Calculated properties

According to r²SCAN, a neutral missing platinum atom (v(Pt)) (next to 7 Co, 1 Ni and 4 Pt) in NiPt₆Co₅ [#71] (cell size N_atoms = 36) has a density of states within about 0.4 eV of the Fermi energy of 0.811 states/eV per atom, a spin polarization near the Fermi level of -59.02 % and a largest single-site spin moment (m_max) of 2.249 μ_B.

At the vdW-DF-cx level, zinc tantalate [#44] shows a calculated largest eigenvalue gap in the neighborhood of the Fermi level of 2.842 eV and a calculated electronic gap between occupied and empty levels of 2.842 eV. Measurements on ZnTa2O6 (Pbcn) find a band gap of 4.36 eV.

At the LDA level, Ni₃Rh [#221] shows a density of states within about 0.2 eV of the Fermi energy of 1.980 states/eV per atom, a mean magnitude of the group velocity on the Fermi surface of 2.185 10⁵ m/s, a spin polarization near the Fermi level of -26.85 % and a largest single-site spin moment (m_max) of 0.473 μ_B.

At the LDA level, a neutral Pt-on-Sc antisite in ScPt5P [P4/mmm] (28-atom cell, from the pure elements) (remark: doubtful: it includes the strain energy of another functional's geometry) shows a formation energy E_f of 5.39 eV.

At the r²SCAN level, a CrPdO₄(100) slab [#65] (film thickness 9.4 Å) shows a workfunction of 7.20 eV.

At the HSE level, germanium-site chromium (Cr(Ge)) in tetragonal copper cadmium germanium selenide (1 out of 5) shows a calculated largest eigenvalue gap in the neighborhood of the Fermi level of 0.734 eV, a calculated electronic gap between occupied and empty levels of 0.734 eV, a total spin moment ms of the cell of 2 μ_B and a largest single-site spin moment (m_max) of 2.858 μ_B. In experiments on undoped Cu2CdGeSe4 (I-42m), the band gap is 1.14 eV (powder, external quantum efficiency edge).

At the GGA-PBEsol level, diamond cubic Si [Fd-3m] shows a calculated E_gap of 0.46 eV. Experiment gives Si (Fd-3m) a band gap of 1.09 eV (pure).

At the MACE-MPA-0 (machine-learned potential) level, a CrSc₂C₂(001) slab [#12] (film thickness 11.0 Å) shows a surface energy γ of 2.10 J m⁻².